Calculations on NiWO4 (P2/c) (transition: Néel) with HSE06 fit to orders yield a mean-field Néel temperature T_N from HSE06 energy mapping of 43 K, a Curie-Weiss temperature from HSE06 energy mapping of -18 K, a magnon bandwidth from HSE06 energy mapping of 16 meV and a spin-wave velocity v_sw from exchange constants fitted to magnetic orders in HSE06 of 6.1 km/s. As measured, it has a Curie-Weiss temperature of -106 K (along a, by magnetic susceptibility, on a single crystal).
Calculations on Ba3Fe2O6 (I4/mmm, #139) (transition: Néel) with HSE06 fit to orders yield a mean-field Néel temperature T_N from HSE06 energy mapping of 577 K, a Curie-Weiss temperature from HSE06 energy mapping of -648 K, a magnon bandwidth from HSE06 energy mapping of 60 meV and a spin-wave velocity v_sw from exchange constants fitted to magnetic orders in HSE06 of 25.5 km/s.
With HSE06 fit to orders, we obtain for FeVMoO7 (P-1, #2) (transition: Néel) a mean-field Néel temperature T_N from HSE06 energy mapping of 10 K, a Curie-Weiss temperature from HSE06 energy mapping of -22 K, a magnon bandwidth from HSE06 energy mapping of 2 meV and a spin-wave velocity v_sw from exchange constants fitted to magnetic orders in HSE06 of 0.8 km/s.